Computed values

trigonal InAl5As3Bi3 in P3m1, trigonal | SOGGA11-X | calculated minimum vertical band gap 1.685 eV
monoclinic C6H14O5 in C2, monoclinic, at 6 GPa | r2SCAN+rVV10 | calculated minimum vertical band gap 6.677 eV
orthorhombic CdAs2 in Pna21, orthorhombic | r²SCAN | calculated minimum vertical band gap 1.224 eV
hexagonal BN in P-6m2, hexagonal, +1% uniaxial strain along [1-100] | DD-r2SCANH | calculated minimum vertical band gap 6.854 eV [experimental value: BN (hexagonal (layered), P63/mmc): smallest direct gap = 6.42 eV (film, 300 K, photocurrent excitation spectroscopy)]
hexagonal YbTlSe2 in P63/mmc, hexagonal, on the lattice of CsYbSe2 | LAK (remark: 4f levels left out) | calculated minimum vertical band gap 2.522 eV
Hf2ZrPbO8 in P-42m | AM05 | calculated minimum vertical band gap 2.384 eV
cubic WBa3O6 in Fm-3m, cubic, at 5 GPa | HSE06 | calculated minimum vertical band gap 4.241 eV | hole effective mass (harmonic mean over directions) 0.904 m₀
monoclinic Ca4Sr2SeTe5 in C2/m, monoclinic, +2% uniaxial strain along [010], other dimensions held | HSE12s | calculated minimum vertical band gap 2.952 eV
orthorhombic SnCa3F2 in Cmcm, orthorhombic | HSE06 | calculated minimum vertical band gap 1.475 eV
SrHfSb2O8 in P-3m1 | HSE12 | calculated minimum vertical band gap 4.603 eV | median of the optical transition energies 10.25 eV
ordered SnSe0.75Te0.25, 2D slab | HSE12s | calculated minimum vertical band gap 1.425 eV | hole effective mass (harmonic mean over directions) 0.178 m₀
LiAgIn2Se4 in I-4, -1% biaxial strain in the (100) plane | AM05 | calculated minimum vertical band gap 0.976 eV
defect chalcopyrite Al2CdSe4, +1.6% biaxial strain in the (001) plane | LDA | calculated minimum vertical band gap 1.778 eV [experimental value: unstrained Al2CdSe4 (I-4): band gap = 3.08 eV (13 K, optical energy gap)]
monoclinic AuAg2RbSe2 in C2/m, monoclinic | evGW0@r2SCAN | calculated minimum vertical band gap 3.057 eV
α-B in R-3m, -0.8% uniaxial strain along [11-20] | TPSS | calculated minimum vertical band gap 1.816 eV [experimental value: B (amorphous): smallest direct gap = 2.08 eV (298 K, onset of direct absorption, tentative assignment, 0.37 um film, optical absorption)]
InBiTe in Pnma | M06-2X (remark: doubtful) | calculated minimum vertical band gap 2.828 eV
Sc3InGaN5 in Imm2, -4.5% biaxial strain in the (001) plane | HSE06 | calculated minimum vertical band gap 1.772 eV | strain energy 73.49 meV/atom | half-trace of the in-plane stress tensor (compression negative) -24.36 GPa
triclinic C34H44 in P-1, triclinic, at 4.5 GPa | GW (G₀W₀@r2SCAN) | calculated minimum vertical band gap 2.731 eV
orthorhombic SiCl2F3I in Cmce, orthorhombic | LDA | calculated minimum vertical band gap 2.271 eV
trigonal ZrP2O6H2 in P-3m1, trigonal | DD-RSH-CAM | calculated minimum vertical band gap 8.271 eV
rhombohedral ZnHg2MgTe4 in R3m, rhombohedral | TM | calculated minimum vertical band gap 0.367 eV
monoclinic CaSeF6 in C2/m, monoclinic | r²SCAN | calculated minimum vertical band gap 4.989 eV
monoclinic C20H8N2S4 in P21, monoclinic, at 4.5 GPa | HSE06+D3(BJ) | calculated minimum vertical band gap 2.260 eV | hole effective mass (harmonic mean over directions) 1.291 m₀
In3Al4P4As3 in R3m, at 6 GPa | AK13 | calculated minimum vertical band gap 2.000 eV